Volume, by material and method

C9H7ClN2S2 (P21)
- experiment: 12.81 Å³/atom (298 K, diffraction)
- calculated, r2SCAN+rVV10: 11.89 Å³/atom

β-glycine (C2H5O2N)
- experiment: 7.89 Å³/atom (290 K, diffraction)
- experiment: 7.78 Å³/atom (150 K, diffraction)
- experiment: 7.91 Å³/atom (294 K, diffraction)
- calculated, r2SCAN+rVV10: 7.43 Å³/atom

DyPtGe (Pnma)
- experiment: 19.21 Å³/atom (diffraction)
- calculated, DFT (PBE): 19.62 Å³/atom
- calculated, DFT (r2SCAN): 19.24 Å³/atom

beta-GeBr4
- experiment: 34.68 Å³/atom (93 K, diffraction)
- calculated, r2SCAN+rVV10: 33.41 Å³/atom
- calculated, rev-vdW-DF2: 34.28 Å³/atom
- calculated, DFT-LDA: 30.61 Å³/atom
- calculated, CHGNet 0.3.0+D3(BJ) (machine-learned potential): 33.28 Å³/atom
- calculated, r2SCAN+D4: 34.85 Å³/atom

BaP4Te2 (Pnma)
- experiment: 27.01 Å³/atom (diffraction)
- calculated, r2SCAN+rVV10: 27.27 Å³/atom

monoclinic SrC2
- experiment: 19.25 Å³/atom (diffraction)
- calculated, hybrid DFT (HSE06): 19.26 Å³/atom
- calculated, DFT (PBEsol): 18.65 Å³/atom
- calculated, DFT (r2SCAN): 19.26 Å³/atom
- calculated, MACE-MPA-0+D3(BJ) (machine-learned potential): 18.85 Å³/atom
- calculated, DFT-LDA: 18.05 Å³/atom

LiO2 (Fm-3m)
- experiment: 8.59 Å³/atom (diffraction)
- calculated, DFT-LDA: 7.489 Å³/atom
- calculated, HSEsol: 7.506 Å³/atom
- calculated, DFT (r2SCAN): 7.945 Å³/atom
- calculated, DFT (PBEsol): 7.862 Å³/atom
- calculated, hybrid DFT (HSE06): 7.79 Å³/atom

stumpflite (PtSb)
- experiment: 20.10 Å³/atom (diffraction)
- calculated, DFT (PBEsol): 20.58 Å³/atom
- calculated, DFT (PBE): 21.41 Å³/atom
- calculated, DFT (r2SCAN): 20.9 Å³/atom
- calculated, PET-MAD-S 1.6 (machine-learned potential): 20.91 Å³/atom
- calculated, hybrid DFT (HSE06): 20.61 Å³/atom